## PbS, sheet
r2SCAN meta-GGA results
conduction band minimum below the vacuum level: 2.50 eV

## cubic antiperovskite potassium auride oxide
DFT (PBE) results
mean atomic volume: 29.7 Å^3/atom
lab value: volume 28.78 Å³/atom (diffraction)

## As2 In7 P5 (P1), V_P× defect (site 3 of 3), 28-site supercell
DFT (PBEsol) results
avg. 1NN radial relaxation around the defect (+ outward, − inward): -0.303 Å
max. displacement of host atoms: 0.437 Å

## Cd2SSe (P3m1), (11-20) surface, 6.4 Å film
DFT (PBE) results
surface formation energy: 0.29 J/m²

## O4 Si1 Sn1 (Cmmm), (010) face, 9.8 Å thick film
HSE06@PBE results
calculated band gap: 2.91 eV

## Ge3 N8 Si3 (R3̄m)
DFT (PBEsol) results
directional harmonic mean hole mass ⟨1/mh*⟩⁻¹: 0.818 m0

## LiLa4AuO8 (Cmmm), neutral La vacancy (site 2 of 2), 28-atom cell
PBE+D3 results
net spin magnetisation per cell: 2.998 μB
maximum local spin moment: 0.469 μB

## nickel monoaluminide, thin film exposing the (110) face, ~14 Å thick, outermost Al replaced by Fe
DFT-LDA results
electron work function: 4.72 eV

## V₃MoO₆ (vanadium molybdenum oxide) (R3)
WC results
remark: doubtful: the result may owe much to the strain of another method's geometry
DOS within ~0.4 eV of EF: 0.577 states/eV per atom
spin polarization near the Fermi level: 62.18 %

## Al2 As2 Ga3 Sb3 (R3m), (112̄0) face, 8.5 Å thick film
DFT (PBE) results
ionisation energy: 4.80 eV

## MoPt2-type VNi₂, (001) face, 15.0 Å thick film
DFT (PBEsol) results
DOS within ~0.2 eV of EF: 1.102 states/eV per atom

## WTi₃Si₄ (tungsten titanium silicide) (Pmm2), Mn_Ti defect (site 1 of 3), sublattice concentration 1/12
r2SCAN meta-GGA results
DOS within ~0.4 eV of EF: 0.516 states/eV per atom